DFT results

TiCo6Ge3Si3 (space group No. 156); CHGNet 0.3.0 (machine-learned potential); volume: 12.4 Å³/atom
TiNi4As2 (space group P42/mnm), +3% uniaxial strain along [110]; DFT (PBEsol); volume: 12.6 Å³/atom
Ti2TaVC4 (space group No. 12), -3% equibiaxial strain in (001); DFT (PBEsol); volume: 9.5 Å³/atom
ilmenite-type ZnSnO3; PET-MAD-S 1.6 (machine-learned potential); volume: 11.4 Å³/atom
TaNbMn4 (space group No. 216); SevenNet-0 (machine-learned potential); volume: 13.3 Å³/atom
Ba2Cu2CrO5 (space group No. 71); PBE+U; volume: 14.5 Å³/atom
K4Cl3Br (space group No. 47); MACE-MPA-0 (machine-learned potential); volume: 29.3 Å³/atom
CsRbFCl (space group No. 99), +0.5% axial strain in the [110] direction; DFT (PBE); volume: 35.7 Å³/atom
CoAg2Cu (space group No. 25), P = 9 GPa; DFT-LDA; volume: 13.0 Å³/atom
NbZr2MoB8 (space group Pmmm); DFT (PBEsol); volume: 9.4 Å³/atom
fluorite-type NiSi2; DFT (PBEsol); volume: 13.1 Å³/atom; vs experiment: volume = 13.17 Å³/atom (diffraction)
CdInAlO4 (space group R3m), +0.75% biaxial strain in the (0001) plane; LAK; volume: 12.7 Å³/atom